Calculated properties

| Formula | Symmetry | Method | Remark | Result | experiment |
|---|---|---|---|---|---|
| SrPbPBr | Pmm2 | rMGGAC | - | median photon energy hν for optical transitions 4.800 eV | - |
| Ba2CuO2Cl2 | I4/mmm | MACE-MPA-0 (machine-learned potential) | without LO-TO splitting | top zone-centre optical mode 349 cm-1 | - |
| Tl2TeO4 | I4/mmm | SevenNet-0 (machine-learned potential) | doubtful: it relaxed to a cell whose proportions differ from the given one's by over 8% | bulk modulus 25 GPa | - |
| gadolinium oxide (GdO2) | C2/m | PBEsol+SOC | - | net magnetic moment μ 2.32 μB per atom | - |
| Sc2Fe7 | C2/m | PET-OMat-S (machine-learned potential) | without LO-TO splitting | top zone-centre optical mode 360 cm-1 | - |
| CaNiSi2 | P63/mmc | PET-OMAD-S (machine-learned potential) | - | mean atomic volume 16.9 Å3/atom | - |
| HfZr2Ag intermetallic | P4/mmm | r²SCAN | - | DOS near EF (about ±0.2 eV) 0.790 states/eV per atom; mean Fermi velocity ⟨vF⟩ 2.888 10⁵ m/s | - |
| anatase HfO2 | - | MACE-MPA-0 (machine-learned potential) | - | mean atomic volume 14.2 Å3/atom | HfO2 (P21/c): volume 11.53 Å³/atom (diffraction) |